Calculated properties

Compound; Symmetry; Method; Result; measured
orthorhombic HoFeO3 (holmium ferrite); Pnma; r2SCAN+U; enthalpy of formation -2.91 eV/atom; formation enthalpy = -1364 kJ/mol (298.15 K, solid-state electrochemical cells and DSC)
orthorhombic ZrSnTe4; Cmc2_1; r2SCAN meta-GGA; enthalpy of formation -0.65 eV/atom; -
monoclinic Ca2AuSi2; C2/m; r2SCAN meta-GGA; "rigidity modulus 34 GPa; E 81 GPa"; -
hexagonal Mg14GaAl; P-6m2; r2SCAN meta-GGA; magnetic moment per atom 0.00 μ_B/atom; -